Computed values

orthorhombic N [Immm], at p = 4.5 GPa
functional: r²SCAN+D4
computed electronic band gap: 6.69 eV
measured: N2 (Pa-3): optical gap 8.5 eV (film, 6 K, VUV absorption)

monoclinic BaMnSO [P2₁/m]
functional: PBEsol+DMFT
computed electronic band gap: 2.58 eV